Simulation summary

Within HSE06 hybrid DFT, ZrTa2C [Cmmm] is found to have a calculated VBM–CBM gap of 0.00 eV. Within LDA (VWN), AuAg [Pm-3m] is found to have an electronic DOS in a window of about ±0.2 eV centered on the Fermi energy of 0.295 states/eV per atom. Within DFT (PBEsol), BaCaSr$_{2}$Zn$_{2}$Bi$_{4}$ [Cm] (+3% (001) biaxial strain) is found to have a strain energy E$_{s}$ of 9.826 meV/atom and an avg. in-plane stress (+ = tension) of 1.628 GPa. LaFeO$_{3}$ [R-3c] (parallel (FM) spin order) was studied in PBEsol+U, where its magnetization M equals 1.00 μB per atom. In the lab, LaFeO3 (orthorhombic perovskite, Pnma) shows a saturation moment per atom of 0.0088 μB (single crystal, in a saturating field, weak ferromagnetic moment of canted antiferromagnet). Within PET-OMat-S (machine-learned potential), MgNi$_{4}$Ga$_{3}$ [R-3m] is found to have an elastic constant C$_{44}$ of 35.16 GPa, a Poisson's ratio (Hill) of 0.350, a v$_{L}$ (polycrystal) of 4.994 km/s, a transverse sound velocity v$_{t}$ of the polycrystalline aggregate of 2.399 km/s and a Debye temperature from elastic constants of 344.4 K. Within r2SCAN+rVV10, Ti$_{2}$AlO [P6$_{3}$/mmc] is found to have a formation energy of -1.65 eV per atom. Within TASK, V2CuGa [Ama2] is found to have an electronic DOS in a window of about ±0.2 eV centered on the Fermi energy of 0.805 states/eV per atom. Ag$_{8}$Zr [I4/mmm] was studied in DFT (PBEsol) (remark: without LO-TO splitting), where its highest Γ-point phonon frequency equals 177 cm⁻¹. Within DFT-LDA, Cs$_{4}$Li$_{2}$PBi [Amm2] is found to have a calculated VBM–CBM gap of 0.82 eV. NbAuAl [P6$_{3}$/mmc] was studied in r2SCAN meta-GGA, where its bulk modulus equals 170 GPa. InGa$_{3}$BP$_{5}$ [R3m] (-2.25% (11-20) biaxial strain) was studied in DFT (PBEsol), where its V/N equals 18.8 Å³/atom. Within r2SCAN+rVV10, ordered Cd$_{0.5}$Mg$_{0.5}$Se [Pmmn] (remark: doubtful) is found to have a strong optical absorption onset E$_{onset}$ at 10 μm⁻¹ of 2.216 eV and an imaginary refractive index (589 nm) of 0.417. C$_{4}$H$_{5}$F$_{3}$O$_{3}$ [P-1] (at 3 GPa) was studied in rVV10, where its calculated VBM–CBM gap equals 4.70 eV. Sr₂MoCdO₆ [No. 225] was studied in DFT (PBEsol), where its CBM effective mass equals 2.02 m0. In$_{2}$Ga$_{3}$As$_{4}$Sb [R3m] (using the In$_{2}$Ga$_{3}$P$_{4}$Sb cell parameters) was studied in WC, where its calculated VBM–CBM gap equals 0.00 eV. Fe5GaPb2 [I4/mmm] was studied in DFT (PBEsol), where its electronic DOS in a window of about ±0.2 eV centered on the Fermi energy equals 0.978 states/eV per atom, its spin polarisation in the vicinity of the Fermi level equals -51.35 %, its largest on-site spin moment equals 2.504 Bohr magnetons, its atomic orbital magnetic moment (most magnetic element) equals 0.083 Bohr magnetons, its arithmetic mean of the Voigt and Reuss shear moduli equals 45.19 GPa and its modulus of elasticity (Hill average) equals 120.5 GPa. FeGe$_{2}$F$_{6}$ [P-1] (-2% (001) biaxial strain) was studied in r2SCAN+rVV10, where its largest on-site spin moment equals 3.710 Bohr magnetons. Within r2SCAN meta-GGA, Y$_{2}$Si$_{2}$O$_{7}$ [Fd-3m] (-1% uniaxial deformation along [110]) is found to have a V/N of 10.1 Å³/atom. When unstrained Y2Si2O7 (C2/m) is measured, the volume is 12.91 Å³/atom (100 K, diffraction). Within r2SCAN meta-GGA, PtMo$_{2}$Se$_{2}$Te$_{4}$ [P-6m2] (-2% (0001) biaxial strain) is found to have an electronic DOS in a window of about ±0.2 eV centered on the Fermi energy of 0.359 states/eV per atom. BaAgCuSe2 [Cmme] was studied in HSE12+SOC, where its calculated VBM–CBM gap equals 2.19 eV. MnNi$_{3}$Pd [I4mm] was studied in HSE06 hybrid DFT, where its calculated VBM–CBM gap equals 0.00 eV. cubic CaSiO$_{3}$ perovskite was studied in DFT-LDA, where its reciprocal of the direction-averaged inverse hole effective mass equals 0.857 m0. LiZnBN$_{2}$ [I-4m2] was studied in HSE06 hybrid DFT, where its V/N equals 12.1 Å³/atom. Within DFT (PBEsol), ordered Ba$_{0.5}$Sr$_{0.5}$O$_{2}$ [C2/m] (at 16 GPa) is found to have a V/N of 13.0 Å³/atom. Within r2SCAN meta-GGA, Zr$_{4}$Ir$_{2}$Co [R-3m] (at 4 GPa) is found to have a magnetization M of 0.18 μB per atom. Within DFT (PBEsol), CdSc2SnO6 [R3] (+1% uniaxial strain along [0001]) is found to have a V/N of 12.3 Å³/atom. Within r2SCAN meta-GGA, Sb2O5 [Pbam] is found to have a formation energy of -1.42 eV per atom. As measured, Sb2O5 (C2/c) has a formation enthalpy of -980.7 kJ/mol (298 K). Tl2Ti2O7 [C2/m] (on the lattice of In2Ti2O7) was studied in HSE06 hybrid DFT, where its mean nearest-neighbour distance equals 1.868 Å and its mean bond length between the Tl site and its 6 nearest neighbours equals 2.209 Å. Within TASK, V$_{2}$Se$_{3}$SH$_{2}$ [Cm] (remark: doubtful) is found to have a CBM effective mass of 0.91 m0. Within MACE-MPA-0 (machine-learned potential), WC [F-43m] is found to have an energy relative to the P4/nmm phase of 207.0 meV/atom. Ga$_{5}$AlSb$_{3}$As$_{3}$ [P3m1] was studied in DFT (PBEsol), where its calculated VBM–CBM gap equals 0.00 eV. Ag9Al5Si [R3] was studied in HSE06 hybrid DFT, where its calculated VBM–CBM gap equals 0.00 eV.